compound & space group & case & expt. & functional & remark & result \\
\hline
Ge2As2Te5 & P-3m1 & +3% uniaxial strain along [11-20], other dimensions held & - & DFT-LDA & doubtful: the gap is so narrow that the bands may be crossed or inverted & calculated band gap 0.04 eV \\
orthorhombic ordered Sn$_{0.25}$Ge$_{0.5}$Si$_{0.25}$O$_{2}$ & Cmm2, No. 35 & +1% biaxial strain in the (001) plane & - & DFT (PBE) & - & mean electron mass 0.23 electron masses \\
monoclinic WTi$_{3}$Ge$_{3}$Si$_{5}$ & P2, No. 3 & - & - & DFT (PBE) & - & volume 14.7 Å³ per atom \\
orthorhombic mercury thiogallate (HgGa$_{2}$S$_{4}$) & Ama2, No. 40 & - & - & SevenNet-l3i5 (machine-learned potential) & - & energy of formation -0.50 eV per atom \\
Ag2ClBr & P4/nmm & - & - & DFT (PBE) & - & volume 23.6 Å³ per atom \\
Sb2SSeI2 & Pmn21 & +1.8% shear strain between [100] and [001] & - & HSE06@PBE & - & calculated smallest direct gap 2.139 eV \\
trigonal ordered InTe$_{0.375}$Se$_{0.375}$S$_{0.25}$ & P3m1, No. 156 & -2.4% uniaxial strain along [1-100] & - & PBE+D3(BJ) & - & energy relative to the unstrained cell 2.839 meV/atom; uniaxial stress, positive in tension -1.219 GPa \\
Sc2InGaO6 & P-6m2 & - & - & SevenNet-0+D3(BJ) (machine-learned potential) & - & elastic constant C44 71.91 GPa \\
MgZn2O3 & P3m1 & +1.5% biaxial strain in the (0001) plane & MgZn2O3 (alloy, P63mc): band gap 3.99 eV (film, optical transmission) & DFT (PBE) & - & calculated smallest direct gap 1.242 eV \\
monoclinic CrTaP$_{8}$ & C2, No. 5 & +1% biaxial strain in the (001) plane & - & DFT (PBEsol) & - & volume 16.0 Å³ per atom \\
ScNiBi & F-43m & on the lattice of YNiBi & - & r2SCAN meta-GGA & - & net moment 0.00 μB per atom \\
trigonal ordered GaTe$_{0.25}$Se$_{0.5}$S$_{0.25}$ & P3m1, No. 156 & - & - & GW (G0W0 from PBE) & - & calculated band gap 1.32 eV \\
monoclinic Ag$_{5}$In$_{3}$O$_{4}$ & P2, No. 3 & - & - & r2SCAN meta-GGA & - & volume 18.9 Å³ per atom \\
SnCdSe2 & - & sheet, +3% uniaxial strain along a shortest lattice vector, other dimensions held & - & WC & - & hole mass (harmonic mean over directions) 0.666 m_e \\
orthorhombic W$_{3}$Ta & Cmmm, No. 65 & - & - & PET-OMAD-S (machine-learned potential) & - & bulk modulus 262 GPa \\
monoclinic AgH$_{4}$GaO$_{4}$ & P2/m, No. 10 & at 2 GPa & - & PBE+D3(BJ) & - & hole mass (harmonic mean over directions) 2.323 m_e \\